Calculated properties

- BaSiO3 [P212121]: r2SCAN meta-GGA mean linear thermal expansion at 300 K 11.7 ppm/K, fully quasi harmonic thermal expansion at 300 K 12.7 ppm/K, mean Gruneisen parameter at 300 K 1.12, thermal pressure at 300 K 2.0 MPa/K, zero point swelling 0.66 % of volume, volume at 300 K 16.31 Å³/atom
- Gd3RuO7 [Cmc21]: r2SCAN meta-GGA mean linear thermal expansion at 300 K 2.8 ppm/K, mean linear thermal expansion from 300 to 1000 K 3.8 ppm/K, fully quasi harmonic thermal expansion at 300 K 2.5 ppm/K, mean Gruneisen parameter at 300 K 0.40, thermal pressure at 300 K 1.0 MPa/K, zero point swelling 0.52 % of volume
- Sr6SnO8 [Fm-3m, cubic]: r2SCAN meta-GGA mean linear thermal expansion at 300 K 10.4 ppm/K, mean linear thermal expansion from 300 to 1000 K 11.4 ppm/K, fully quasi harmonic thermal expansion at 300 K 10.9 ppm/K, mean Gruneisen parameter at 300 K 1.36, thermal pressure at 300 K 2.8 MPa/K, zero point swelling 0.64 % of volume
- CaAg2Ge2 [I4/mmm, tetragonal]: r2SCAN meta-GGA mean linear thermal expansion at 300 K 18.5 ppm/K, fully quasi harmonic thermal expansion at 300 K 21.0 ppm/K, electrons part of thermal expansion 0.1 ppm/K, mean Gruneisen parameter at 300 K 2.01, thermal pressure at 300 K 4.0 MPa/K, zero point swelling 0.52 % of volume
- PbSnTe2 [R3m, rhombohedral]: r²SCAN+rVV10 mean linear thermal expansion at 300 K 11.7 ppm/K, mean linear thermal expansion from 300 to 1000 K 11.7 ppm/K, fully quasi harmonic thermal expansion at 300 K 12.5 ppm/K, mean Gruneisen parameter at 300 K 0.83, thermal pressure at 300 K 0.99 MPa/K, zero point swelling 0.14 % of volume
- Mn2Co21B6 [Fm-3m]: r2SCAN meta-GGA mean linear thermal expansion at 300 K 12.3 ppm/K, mean linear thermal expansion from 300 to 1000 K 13.6 ppm/K, fully quasi harmonic thermal expansion at 300 K 13.2 ppm/K, mean Gruneisen parameter at 300 K 1.99, thermal pressure at 300 K 7.5 MPa/K, zero point swelling 0.77 % of volume
- MoSeS [P-3m1]: r²SCAN+rVV10 mean linear thermal expansion at 300 K 7.0 ppm/K, mean linear thermal expansion from 300 to 1000 K 7.5 ppm/K, fully quasi harmonic thermal expansion at 300 K 7.3 ppm/K, mean Gruneisen parameter at 300 K 0.38, thermal pressure at 300 K 0.70 MPa/K, zero point swelling 0.33 % of volume
- Ca2AlNbO6 [P21/c]: r2SCAN meta-GGA mean linear thermal expansion at 300 K 8.4 ppm/K, mean linear thermal expansion from 300 to 1000 K 10.0 ppm/K, fully quasi harmonic thermal expansion at 300 K 8.7 ppm/K, mean Gruneisen parameter at 300 K 1.64, thermal pressure at 300 K 4.6 MPa/K, zero point swelling 0.81 % of volume
- rock salt MgSe [Fm-3m, cubic]: r2SCAN meta-GGA mean linear thermal expansion at 300 K 17.4 ppm/K, mean linear thermal expansion from 300 to 1000 K 18.1 ppm/K, fully quasi harmonic thermal expansion at 300 K 19.2 ppm/K, mean Gruneisen parameter at 300 K 1.78, thermal pressure at 300 K 3.4 MPa/K, zero point swelling 0.69 % of volume
- Ru [P6_3/mmc, hexagonal]: r2SCAN meta-GGA mean linear thermal expansion at 300 K 8.1 ppm/K, mean linear thermal expansion from 300 to 1000 K 8.6 ppm/K, fully quasi harmonic thermal expansion at 300 K 8.7 ppm/K, electrons part of thermal expansion 0.1 ppm/K, mean Gruneisen parameter at 300 K 2.71, thermal pressure at 300 K 8.0 MPa/K; vs expt.: Ru (hcp, P63/mmc): linear thermal expansion coefficient = 6.4 10⁻⁶/K
- η-AuSn4 [Ccce]: r2SCAN meta-GGA mean linear thermal expansion at 300 K 19.9 ppm/K, fully quasi harmonic thermal expansion at 300 K 24.0 ppm/K, electrons part of thermal expansion 0.2 ppm/K, mean Gruneisen parameter at 300 K 2.21, thermal pressure at 300 K 3.6 MPa/K, zero point swelling 0.37 % of volume; vs expt.: linear thermal expansion coefficient = 19.7 10⁻⁶/K (298 K, Bond X-ray diffractometry)
- MgPtSi [Pnma, orthorhombic]: r2SCAN meta-GGA mean linear thermal expansion at 300 K 13.7 ppm/K, fully quasi harmonic thermal expansion at 300 K 15.2 ppm/K, electrons part of thermal expansion 0.1 ppm/K, mean Gruneisen parameter at 300 K 2.18, thermal pressure at 300 K 5.1 MPa/K, zero point swelling 0.60 % of volume